First-principles data

Q: What does r²SCAN give for lithium rhodate(IV) (No. 12) (remark: the magnetic order is undecided)?
A: The largest atomic moment is 0.55 μB, the magnetisation is 0.22 T, the size of the spin polarisation at Fermi level is 100 % and the lead of parallel spins over the best other order is 3 meV per magnetic atom.

Q: What does GGA-PBEsol give for Sc8SbSi7O28 (Cm) (remark: the magnetic order is undecided)?
A: The largest atomic moment is 0.18 μB, the magnetisation is 0.02 T and the lead of parallel spins over the best other order is 0.0 meV per magnetic atom.

Task: estimate the r²SCAN result for Ce3Rh7Sb4 (C2/m) (remark: the magnetic order is undecided).
Answer: largest atomic moment 0.95 μB, magnetisation 0.05 T and size of the spin polarisation at Fermi level 5 %

Task: estimate the r²SCAN result for Sc8FeGd7O16 (No. 166) (remark: the magnetic order is undecided).
Answer: largest atomic moment 6.87 μB, magnetisation 0.00 T, size of the spin polarisation at Fermi level 0.00 % and lead of parallel spins over the best other order -9 meV per magnetic atom

Q: What does r²SCAN+U+rVV10 give for V2NiS4 (No. 164)?
A: The largest atomic moment is 1.50 μB, the magnetisation is 0.00 T, the size of the spin polarisation at Fermi level is 0.00 % and the lead of parallel spins over the best other order is -82 meV per magnetic atom.

Q: What does r²SCAN give for Mn4Sr7BaGe8O4S24 (No. 8)?
A: The largest atomic moment is 4.19 μB, the magnetisation is 0.00 T and the lead of parallel spins over the best other order is -12 meV per magnetic atom.

Q: What does r²SCAN+rVV10 give for Ag16Hg8CrSn7Se8S24 (Cm) (remark: the magnetic order is undecided)?
A: The largest atomic moment is 2.01 μB, the magnetisation is 0.01 T and the lead of parallel spins over the best other order is -1 meV per magnetic atom.

Task: estimate the r²SCAN+U result for NiMgGeO4 (No. 62) (remark: the magnetic order is undecided).
Answer: largest atomic moment 1.70 μB, magnetisation 0.31 T and lead of parallel spins over the best other order 0.0 meV per magnetic atom

Task: estimate the HSE06 result for CrSc3O6 (No. 148) (remark: the magnetic order is undecided).
Answer: largest atomic moment 2.47 μB, magnetisation 0.00 T and lead of parallel spins over the best other order 0.0 meV per magnetic atom

Task: estimate the r²SCAN+U result for lutetium manganite (No. 62).
Answer: largest atomic moment 3.34 μB, magnetisation 0.85 T and lead of parallel spins over the best other order 4 meV per magnetic atom
Measurements on it find an ordered moment of 3.37 μB (for Mn, 8 K, neutron powder diffraction).

Task: estimate the r²SCAN result for SnInFe14 (No. 123).
Answer: largest atomic moment 3.01 μB, magnetisation 2.13 T, size of the spin polarisation at Fermi level 57 % and lead of parallel spins over the best other order 40 meV per magnetic atom

Task: estimate the r²SCAN result for Cu3Ni4 (No. 166) (remark: the magnetic order is undecided).
Answer: largest atomic moment 0.82 μB, magnetisation 0.00 T, size of the spin polarisation at Fermi level 0.00 % and lead of parallel spins over the best other order 0.0 meV per magnetic atom

Q: What does r²SCAN+U give for double perovskite CoCa2TeO6?
A: The largest atomic moment is 2.62 μB, the magnetisation is 0.00 T and the lead of parallel spins over the best other order is -7 meV per magnetic atom.
In experiments on it, the ordered moment is 2.37 μB (for Co, 2.2 K, neutron powder diffraction).

Q: What does r²SCAN give for TaGa4Mg3Ag8F28 (No. 1) (remark: the magnetic order is undecided)?
A: The largest atomic moment is 0.39 μB, the magnetisation is 0.02 T and the lead of parallel spins over the best other order is 0.0 meV per magnetic atom.

Q: What does r²SCAN give for CuNi2 (No. 164)?
A: The largest atomic moment is 0.70 μB, the magnetisation is 0.46 T, the size of the spin polarisation at Fermi level is 73 % and the lead of parallel spins over the best other order is 5 meV per magnetic atom.

Task: estimate the r²SCAN result for Np2Ni3Si (P63/mmc).
Answer: largest atomic moment 3.27 μB, magnetisation 0.00 T, size of the spin polarisation at Fermi level 0.00 % and lead of parallel spins over the best other order -49 meV per magnetic atom